First-principles data

r2SCAN predicts that SrCa<sub>2</sub>PbTe<sub>3</sub>Se in Pm has a formation energy of -1.65 eV/atom.
SevenNet-0 (machine-learned potential) predicts that FeCo<sub>4</sub> in I4/m has a lowest optical phonon at the zone centre (negative if imaginary) of 135.7 cm⁻¹.
PET-OMAD-S+D3(BJ) (machine-learned potential) predicts that rhombohedral bismuth telluride (P = 4.5 GPa) has a mean lattice thermal conductivity at 300 K of 5.351 W/(m K), a lattice thermal conductivity across the c axis at 300 K of 4.679 W/(m K), a lattice thermal conductivity along the c axis at 300 K of 6.696 W/(m K) and a mean lattice thermal conductivity at 300 K with a single isotope of each element of 5.408 W/(m K). Experimentally, Bi2Te3 (R-3m) at ambient pressure has a thermal conductivity of 1.6 W/(m K) (300 K), a thermal conductivity of 1.65 W/(m K) (in the basal plane, 300 K, less the electrons' part, lattice part) and a thermal conductivity of 0.7 W/(m K) (along c, 300 K, lattice part).
PBEsol predicts that CaTi<sub>2</sub>Cu<sub>3</sub> in P4/mmm (at the lattice parameters of CaTi<sub>2</sub>Ir<sub>3</sub>) has a density of states within about 0.2 eV of the Fermi level of 0.927 states/eV per atom, a spin polarisation near the Fermi level of 5.06 % and a largest spin moment on one atom of 0.387 μB.
r²SCAN+D3(BJ) gives GeSiC<sub>2</sub> in P-6m2 (P = 3 GPa) a volume of 13.8 Å³/atom.
r2SCAN predicts that Mg<sub>3</sub>ZnSe<sub>3</sub>Te in Pm has a formation energy of -1.22 eV/atom.
PET-OMat-S (machine-learned potential) gives Ga<sub>3</sub>Al<sub>2</sub>AsSb<sub>4</sub> in Imm2 a lowest optical phonon at the zone centre (negative if imaginary) of 45.13 cm⁻¹.
MACE-MPA-0+D3(BJ) (machine-learned potential) gives SnGe in P3m1 (+1.5% biaxial strain in the (11-20) plane) a lowest optical phonon at the zone centre (negative if imaginary) of 34.68 cm⁻¹.
PBEsol predicts that InSnSb in F-43m (remark: doubtful) has a density of states within about 0.4 eV of the Fermi level of 0.496 states/eV per atom.
HSE06 predicts that MgZrPdAg in F-43m has an elastic constant C44 of 40.51 GPa, a Poisson's ratio (Hill average) of 0.368, a longitudinal speed of sound in a polycrystal of 4.521 km/s, a transverse speed of sound in a polycrystal of 2.064 km/s and an elastic Debye temperature of 263.4 K.
BEEF-vdW gives CrAu2Pd in P4/mmm a volume of 17.1 Å³/atom.
r2SCAN gives Sc<sub>3</sub>InN<sub>4</sub> in I4/mmm (P = 1.5 GPa) a lowest optical phonon at the zone centre (negative if imaginary) of 176.7 cm⁻¹, a mean lattice thermal conductivity at 300 K of 19.49 W/(m K), a lattice thermal conductivity across the c axis at 300 K of 20.48 W/(m K), a lattice thermal conductivity along the c axis at 300 K of 17.53 W/(m K) and a mean lattice thermal conductivity at 300 K with a single isotope of each element of 19.52 W/(m K).
DD-PBE0 predicts that CsSbO<sub>2</sub> in C2/c (at the lattice parameters of RbSbO<sub>2</sub>) has a calculated band gap of 4.08 eV.
DD-r²SCANH+SOC gives CaSbO<sub>2</sub>Cl in P2<sub>1</sub>/m ((001) in-plane biaxial strain of +2%) a calculated band gap of 5.52 eV.
HSE06+BSE gives LiLa<sub>2</sub>CuO<sub>2</sub>Se<sub>2</sub> in P-4m2 (at the lattice parameters of LiLa<sub>2</sub>CuO<sub>2</sub>S<sub>2</sub>) a refractive index at 589 nm with excitons of 2.666.
PET-OMAD-S (machine-learned potential) gives In<sub>3</sub>Ga<sub>2</sub>P<sub>5</sub> in I-4m2 a shear modulus (Hill average) of 34.34 GPa, a Young's modulus (Hill average) of 88.44 GPa, an elastic constant C11 of 123.6 GPa, an elastic constant C12 of 29.99 GPa, an elastic constant C13 of 53.87 GPa and an elastic constant C33 of 102.8 GPa.
N12 gives TaNb2RuN4 in P3m1 a density of states within about 0.2 eV of the Fermi level of 0.500 states/eV per atom.
r²SCAN+D3(BJ)-ATM gives Li<sub>2</sub>NaTa<sub>3</sub>O<sub>9</sub> in P-3m1 a lowest optical phonon at the zone centre (negative if imaginary) of -125.2 cm⁻¹, a mean electronic relative permittivity of 4.586, a long-wavelength refractive index (mean over directions) of 2.141 and a birefringence (extraordinary less ordinary index) of -0.010.
r2SCAN predicts that SrPtAl<sub>2</sub>Si in I4mm has a resistivity from phonons at 300 K (in the basal plane) of 14.66 μΩ cm, a resistivity from phonons at 300 K (along c) of 23.19 μΩ cm, an electron-phonon coupling constant λ of 0.355 and an electrons' mean free path at 300 K of 9.893 nm.
revTPSS predicts that Pt<sub>7</sub>In in Fm-3m (remark: doubtful) has a density of states within about 0.2 eV of the Fermi level of 1.077 states/eV per atom.
PBEsol gives Ga<sub>3</sub>PSb<sub>2</sub> in I-4m2 (P = 1 GPa) a lowest optical phonon at the zone centre (negative if imaginary) of 45.81 cm⁻¹, a mean lattice thermal conductivity at 300 K of 16.47 W/(m K), a lattice thermal conductivity across the c axis at 300 K of 17.89 W/(m K) and a mean lattice thermal conductivity at 300 K with a single isotope of each element of 16.81 W/(m K).
TM predicts that Ca<sub>2</sub>Ir<sub>2</sub>AlSi in P4mm has a calculated band gap of 0.00 eV.
PBEsol+D3(BJ) gives Al<sub>2</sub>PSb in P3m1 ((0001) in-plane biaxial strain of +1%) a calculated band gap of 0.23 eV.
r2SCAN predicts that CaBiS2Br in C2/m (+2% biaxial strain in the (010) plane) (remark: without LO-TO splitting) has a highest zone-center phonon of 300 cm-1.
rVV10 predicts that In<sub>2</sub>Ga<sub>2</sub>STe<sub>3</sub> in Pm has a bulk modulus of 24 GPa.
r2SCAN predicts that FeAu<sub>3</sub> in I4/mmm (remark: without LO-TO splitting) has a highest zone-center phonon of 162 cm-1.
r2SCAN gives Ag<sub>2</sub>CdI<sub>4</sub> (silver cadmium iodide) in P-42m a volume of 38.4 Å³/atom.
PBEsol gives Ba<sub>2</sub>Al<sub>3</sub>GaSe<sub>8</sub> in Pm a formation energy of -1.24 eV/atom.
r2SCAN predicts that Au<sub>3</sub>Cu<sub>5</sub> in Cmmm (P = 6 GPa) has a volume of 13.4 Å³/atom.
HSE06 predicts that AuSbO<sub>2</sub> in P2<sub>1</sub>/m (remark: doubtful: it relaxed to a cell whose proportions differ from the given one's by over 8%) has a transverse speed of sound in a polycrystal of 1.210 km/s and an elastic Debye temperature of 155.5 K.
MACE-MPA-0 (machine-learned potential) predicts that MgYZn<sub>2</sub>Pb in I-4m2 (remark: without LO-TO splitting) has a highest zone-center phonon of 241 cm-1.
MACE-MPA-0 (machine-learned potential) gives ScIrRhGa in F-43m a lowest optical phonon at the zone centre (negative if imaginary) of 146.7 cm⁻¹.